Al2In3P4As in No. 160 was studied in DFT (PBEsol), where its energy of formation equals -0.31 eV per atom. AlGa7Te3Se5 in No. 156 (-1.5% (0001) biaxial strain) was studied in MACE-MPA-0+D3(BJ) (machine-learned potential), where its volume equals 25.8 Å³ per atom. As measured, unstrained CoTa2 (I4/mcm) has a volume of 15.49 Å³/atom (diffraction). Within EAM (force field), CoTa2 in No. 140 (+1.5% strain applied along the [110] axis) is found to have a volume of 15.8 Å³ per atom. Within SevenNet-l3i5 (machine-learned potential), In5Co4Fe in No. 123 (uniaxially strained by +1.6% along [110], zero transverse strain) is found to have an energy relative to the unstrained cell of 2.391 meV/atom and a uniaxial stress, positive in tension of 3.021 GPa.